First-principles data

MACE-MPA-0 (machine-learned potential) run on NbTaLaYO8 (P2) finished: volume per atom = 13.4 A^3/atom
PBEsol run on Pd5PtCo2 (P4/mmm) finished: volume per atom = 13.7 A^3/atom
PBE run on PbCdSSe (P3m1), +0.5% uniaxial strain along [11-20] finished: volume per atom = 25.5 A^3/atom
PBEsol run on AlScYN3 (P3m1) finished: volume per atom = 11.2 A^3/atom
LAK run on fcc thallium finished: volume per atom = 35.2 A^3/atom; vs expt.: Tl (P63/mmc): volume 28.57 Å³/atom (297 K, diffraction)
PET-OMat-S (machine-learned potential) run on SrIr2 (Fd-3m), -3.6% uniaxial strain along [111] finished: volume per atom = 19.2 A^3/atom
PBE+U run on CrRuBa3O7 (I4mm) finished: volume per atom = 14.5 A^3/atom
PBEsol run on Co2Nb (Fd-3m) finished: volume per atom = 12.2 A^3/atom; vs expt.: volume 12.95 Å³/atom (diffraction)
PBEsol run on Cu3Cd2S3Se2 (R3m) finished: volume per atom = 21.0 A^3/atom
LDA run on rock-salt aluminum arsenide (Fm-3m) finished: volume per atom = 17.7 A^3/atom; vs expt.: AlAs (F-43m): volume 22.67 Å³/atom (diffraction)
PBEsol run on GaInSc2Se6 (R3), (0001)-plane biaxial strain: +2% finished: volume per atom = 24.0 A^3/atom
CHGNet 0.3.0 (machine-learned potential) run on Ru4Ir (P-3m1), -0.5% uniaxial strain along [0001] finished: volume per atom = 14.1 A^3/atom
PBE run on B2NP (R3m) finished: volume per atom = 8.9 A^3/atom
PBEsol run on Ti2ZrBa3O9 (P4mm), (001)-plane biaxial strain: -1% finished: volume per atom = 13.2 A^3/atom
WC run on rock-salt tin antimonide (Fm-3m) finished: volume per atom = 28.2 A^3/atom; vs expt.: volume 28.79 Å³/atom (diffraction)
PBEsol run on TaHfC2 (P-4m2), (100)-plane biaxial strain: +1% finished: volume per atom = 14.8 A^3/atom
LDA run on Hf5SiN8 (F-43m) finished: volume per atom = 11.9 A^3/atom
PBEsol run on potassium hexachlorotungstate(IV) (K2WCl6) (Fm-3m), pressurized to 1 GPa finished: volume per atom = 23.9 A^3/atom
PET-OMat-S (machine-learned potential) run on Nb2CN (Fd-3m) finished: volume per atom = 11.3 A^3/atom
PBE+D3(BJ) run on Sn3S2Se4 (P3m1) finished: volume per atom = 24.5 A^3/atom
PBE run on ZrIrCo5Ge6 (Cmm2) finished: volume per atom = 13.9 A^3/atom
LDA run on rock-salt NbC (Fm-3m) finished: volume per atom = 10.8 A^3/atom; vs expt.: volume 11.16 Å³/atom (diffraction)
r2SCAN run on Pd4ZrCaP4 (C2/m), (100)-plane biaxial strain: +0.5% finished: volume per atom = 16.1 A^3/atom
PBEsol run on Cu2Na3F5 (I4/mmm) finished: volume per atom = 12.2 A^3/atom